Q: What does r2SCAN+SOC give for a neutral Au-site vacancy in Ba₂CaAu (P4/mmm) (32-atom cell)?
A: The density of states within about 0.4 eV of the Fermi level is 1.030 states/eV per atom.

Q: What does hybrid DFT (HSE06) give for the (100) surface plane of ordered Mg₀.₄Cd₀.₆Te (I4̄m2) (9.2 Å film)?
A: The computed smallest direct gap is 2.602 eV.
When Mg0.4Cd0.6Te (alloy, F-43m) is measured, the band gap is 2.35 eV (film, 5 K).

Q: What does hybrid DFT (HSE06) give for the (110) surface plane of BeSnSb₂ (I4̄2d) (19.2 Å film)?
A: The computed band gap is 0.45 eV.

Q: What does DFT (r2SCAN) give for a neutral Pd-site vacancy (site 5 of 5) in HfPd₁₄Ag (P4/mmm) (32-atom cell, from the pure elements)?
A: The formation energy is 1.38 eV.

Q: What does MACE-MPA-0 (machine-learned potential) give for Ni substituting for Co in TiCo4Pt (F-43m) (1 in 16)?
A: The substitution energy is -0.09 eV.

Task: estimate the hybrid DFT (HSE06) result for Ag at the Si position (site 1 of 2) in 4H-silicon carbide (1 in 16).
Answer: computed gap between filled and empty levels 0.000 eV

Task: estimate the DFT (r2SCAN) result for a neutral Ga-site vacancy (site 1 of 2) in Zn₃Ga₂Se₆ (R3) (44-atom cell) (remark: doubtful: the moment doesn't fit the electron count, so bands are partly filled on this k-mesh).
Answer: net spin moment of the cell 2.75 μB and largest spin moment on one atom 0.365 μB

Q: What does r2SCAN+D3(BJ)-ATM give for Si at the Ga position (site 2 of 2) in ordered Sc₀.₃₇₅In₀.₃₇₅Ga₀.₂₅N (P2/m) (1 in 4) (remark: doubtful)?
A: The substitution energy is 0.50 eV.

Task: estimate the DFT (LDA) result for the (111) surface plane of dinickel silicide (Ni₂Si) (Fm3̄m) (9.1 Å film).
Answer: density of states within about 0.2 eV of the Fermi level 0.532 states/eV per atom

Q: What does optPBE-vdW give for the (001) surface plane of Pd₇Cu₄In (P1̄) (19.8 Å film)?
A: The computed band gap is 0.00 eV.

Task: estimate the DFT-PBEsol result for the (111) surface plane of Sc₂Ni₆B (Fm3̄m) (4.3 Å film).
Answer: surface energy 1.94 J/m²

Q: What does vdW-DF-cx give for the (101̄1) surface plane of Fe₃Ge₂ (R3̄m) (16.7 Å film)?
A: The work function is 4.51 eV.

Task: estimate the mTASK result for the (001) surface plane of Sc₃Se₂S₂ (C2/m) (6.4 Å film).
Answer: computed band gap 0.00 eV

Task: estimate the DFT (r2SCAN) result for Al₃B₄N₇ (R3m).
Answer: lattice constant a 2.810 Å and lattice constant c 48.25 Å

Task: estimate the rMGGAC result for CrFe4Rh (F-43m).
Answer: density of states within about 0.4 eV of the Fermi level 0.857 states/eV per atom, spin polarisation near the Fermi level 38.19 % and largest spin moment on one atom 3.010 μB

Task: estimate the hybrid DFT (HSE06) result for Cu3In (P63/mmc).
Answer: density of states within about 0.2 eV of the Fermi level 0.233 states/eV per atom